Calculated properties

cubic Al1 Ge1 Pt1 (space group F$\bar{4}$3m)
functional: r²SCAN, at 300 K with vibrations
equilibrium volume at 300 K (r2SCAN + phonons): 17.51 Å3/atom

monoclinic aluminum tantalate (AlTaO$_4$) (space group C2/m)
functional: r²SCAN, at 300 K with vibrations
equilibrium volume at 300 K (r2SCAN + phonons): 11.84 Å3/atom
experiment: volume = 11.73 Å³/atom (diffraction)